Task: estimate the PET-MAD-S 1.6 (machine-learned potential) result for L12 AgPt3 (Pm-3m, #221).
Answer: atomic volume 15.7 Å³/atom
In the lab, AgPt3 (Pm-3m) shows a volume of 14.83 Å³/atom (diffraction).

Q: What does r2SCAN+D3(BJ) give for tetragonal ZrSnO4 (I41/a, #88)?
A: The highest Γ-point phonon frequency of the simulation cell is 730.3 cm^-1.

Q: What does DFT-LDA give for hexagonal ScNbInC (P63mc, #186)?
A: The density of states N(E) averaged over approximately EF ± 0.4 eV is 0.397 states/eV per atom.

Q: What does DFT (PBEsol) give for Ga on the Zn site (GaZn) (site 1 of 3) in monoclinic BeCd4Zn3Te8 (Pm, #6) (1 in 6)?
A: The calculated widest gap in the density of states around EF is 0.467 eV and the calculated ε(lowest unoccupied) − ε(highest occupied) is 0.000 eV.